DFT results

diantimony tritelluride (#166) | PET-OMat-S+D3(BJ) (machine-learned potential) | lowest optical phonon frequency at Γ (imaginary shown as negative): 49.89 cm^-1
cubic antiperovskite PbSr$_{3}$O | rSCAN | cell volume per atom: 27.7 Å³/atom; vs experiment: volume = 27.32 Å³/atom (diffraction)
Ti$_{2}$HfSi$_{3}$ (#65) | r²SCAN | D(E) averaged from about 0.2 eV below to about 0.2 eV above E$_{F}$: 0.517 states/eV per atom
B6O (R-3m), -1.5% uniaxial strain along [0001] | GGA-PBEsol | effective mass of electrons: 0.34 m_e
PbOs (#198) | r²SCAN | enthalpy of formation: 1.09 eV atom⁻¹
NiCoFe$_{2}$ (#123) | r²SCAN | net magnetic moment μ: 2.14 μB/atom
ReSSe (P-6m2) | GGA-PBEsol (remark: doubtful: it includes the strain energy of another functional's geometry) | enthalpy of formation: -0.23 eV atom⁻¹
Ta$_{2}$LiNaO$_{4}$ (#164) | HSE06@PBE | calculated energy band gap: 2.41 eV
B2 W$_{0.5}$Mo$_{0.5}$ (#221) | GGA-PBEsol (remark: without LO-TO splitting) | highest phonon wavenumber at q = 0 (without LO–TO splitting): 189 cm^-1
tetrataenite (FeNi) | PW91 | net magnetic moment μ: 1.63 μB/atom; vs experiment: Fe0.5Ni0.5 (alloy, Fm-3m): saturation moment per atom = 1.69 μB (experimental value quoted from Swartzendruber et al.)
NbZrO$_{4}$ (#123), +1.12% shear deformation between [110] and [001] | optB88-vdW | D(E) averaged from about 0.2 eV below to about 0.2 eV above E$_{F}$: 0.725 states/eV per atom
akimotoite (magnesium metasilicate) | GGA-PBE (remark: doubtful: it includes the strain energy of another functional's geometry) | enthalpy of formation: -2.64 eV atom⁻¹; vs experiment: formation enthalpy = -1486.6 kJ/mol, or -3.0815 eV/atom (ilmenite, 298.15 K)
In$_{2}$Sc$_{2}$YN$_{5}$ (#166), R$\bar{3}$m-ordered, unlike-pair fraction 25% | GGA-PBEsol | relative energy vs. the R$\bar{3}$m ordering with 0% heteroatomic pairs: 9.092 meV per atom
4H-carborundum, (0001) in-plane biaxial strain of -1.2% | GGA-PBE | directionally averaged hole effective mass (harmonic mean): 0.724 m_e; vs experiment: unstrained SiC (4H, P63mc): hole mass = 1 m_e (density-of-states)
CrCa$_{2}$P$_{2}$O$_{9}$ (#11) | PBE+U | largest local magnetic moment (spin contribution): 2.240 μB
ordered Mg$_{0.5}$Cd$_{0.5}$S (#160), (10$\bar{1}$0) in-plane biaxial strain of -1.5% | GGA-PBEsol | calculated energy band gap: 1.81 eV